First-principles data

B2 AgMg (space group No. 221) | r²SCAN (remark: doubtful) | volume per atom 17.9 Å³ per atom [expt.: volume 17.64 Å³/atom (diffraction)]
PbSi2N4 (space group P21/m) | GGA-PBEsol (remark: doubtful) | harmonic average of the effective mass of holes over crystal directions 1.565 m0
ordered Ga$_{0.5}$Al$_{0.5}$P$_{0.5}$As$_{0.5}$ (space group No. 156), biaxially strained by +0.5% in the (0001) plane | GGA-PBEsol | cell parameter a 3.945 angstrom | unit-cell edge length c 12.87 angstrom | D$_{calc}$ 3.879 g/cm^3 | average nearest-neighbor distance 2.399 angstrom | smallest first-neighbour distance of gallium 2.369 angstrom | distance from gallium to the furthest atom in its first coordination sphere 2.453 angstrom
Li$_{4}$O$_{8}$Rh$_{3}$Ta (space group No. 166) | GGA-PBEsol | D$_{calc}$ 6.957 g/cm^3 | average nearest-neighbor distance 2.046 angstrom | cell parameter a 6.000 angstrom | unit-cell edge length c 14.82 angstrom | average of the 6 shortest interatomic distances from the Rh site 2.138 angstrom
Al$_{3}$Co$_{2}$Rh (space group No. 123) | GGA-PBE | magnetization M 0.06 μB per atom
HgZnSe2 (space group R3m), -1% biaxial strain in the (0001) plane | GGA-PBEsol | cell parameter a 4.108 angstrom | unit-cell edge length c 20.70 angstrom | D$_{calc}$ 6.981 g/cm^3 | average nearest-neighbor distance 2.489 angstrom | smallest first-neighbour distance of zinc 2.427 angstrom | distance from zinc to the furthest atom in its first coordination sphere 2.483 angstrom
GeO$_{2}$Zn (space group No. 36) | GGA-PBE | calculated E$_{g}$ (direct) 2.054 eV
Ti (space group Fm-3m), -0.8% uniaxial strain along [110] | PET-OMat-S (machine-learned potential) | E$_{strained}$ − E$_{unstrained}$ 0.339 meV/atom | longitudinal stress in uniaxial tension (+) or compression (−) -0.800 GPa
Mn$_{2}$Ti (space group No. 194) | GGA-PBEsol | cell parameter a 4.672 angstrom | unit-cell edge length c 7.720 angstrom | D$_{calc}$ 7.179 g/cm^3 | average nearest-neighbor distance 2.440 angstrom [expt.: a = 4.82 Å (hP12)]
post-perovskite CaIrO$_{3}$, biaxially strained by +1.6% in the (001) plane | GGA-PBE | magnetization M 0.00 μB per atom [expt.: unstrained CaIrO3 (Cmcm): saturation moment per atom 0.008 μB (polycrystal, 5 K, SQUID magnetometry)]
AlBN$_{2}$ (space group No. 189) | GLLB-SC | calculated band-gap energy 5.22 eV
2H-SnS2 (space group P-3m1) | PBE+D3 (remark: doubtful: it includes the strain energy of another functional's geometry) | ΔH$_{f}$ -0.48 eV atom⁻¹ [expt.: formation enthalpy -36.7 kcal/mol, or -0.53 eV/atom (298 K)]